HSE06+D3 predicts that the terbium nitride TbN (Fm-3m) has a lattice constant a of 4.871 Å. In experiments on TbN (Fm-3m), a = 4.933 Å (diffraction).
r2SCAN-L predicts that hexagonal NbSi2 has a lattice constant a of 4.806 Å and a lattice constant c of 6.578 Å. Experiment gives it a = 4.785, c = 6.576 Å (CrSi2 type (C40), X-ray diffraction).
vdW-DF2 predicts that CrOCl (Pmmn) (remark: in its own antiferromagnetic order) has a net magnetic moment of 0.0 μB/atom.
HSE06+D3 gives spinel Rh2CuS4 a lattice constant a of 9.677 Å. Experimentally, it has a = 9.88 Å (cuprorhodisite).
HSE06+D3 gives cubic Co3O4 (remark: D3 may have made this false) a volume of 9 Å³/atom. In the lab, it shows a volume of 9.37 Å³/atom (diffraction).
PBE0 gives trippkeite (CuAs2O4) an isotropic shear modulus of 15.1 GPa, an isotropic Young's modulus of 37.3 GPa, an isotropic Poisson's ratio of 0.238, an elastic constant C11 of 20.3 GPa, an elastic constant C12 of 14.1 GPa and an elastic constant C13 of 10.4 GPa.
HSEsol predicts that anatase TiO2 (remark: without LO-TO splitting) has a highest zone-center phonon frequency of 653 cm-1. Experimentally, TiO2 (I41/amd) has a highest zone-centre phonon of 639 cm⁻¹ (anatase, powder, Raman).
vdW-DF2 predicts that intermetallic ScRh3 (Pm-3m) has a formation energy of -0.7 eV/atom. Measurements on ScRh3 (Pm-3m) find a formation enthalpy of -207 kJ/mol (give or take 0.015, by direct synthesis calorimetry).
PBEsol, harmonic, on the crystal relaxed again in that gives RuO2 (P42/mnm) (remark: without LO-TO splitting) a highest zone-center phonon frequency of 715 cm-1. Measurements on RuO2 (P42/mnm) find a highest zone-centre phonon of 716 cm⁻¹ (rutile, single crystal, B2g, highest of Raman-active modes only, Raman scattering).
r²SCAN predicts that MoPt2-type VPt2 (Immm) has a spin moment of V of 1.10 μB.
r2SCAN0 gives potassium red bronze (Mo3KO9) a computed least direct gap of 1.78 eV.
r2SCAN+D4 gives GdN (Fm-3m) a lattice constant a of 4.959 Å. When it is measured, a = 4.98 Å.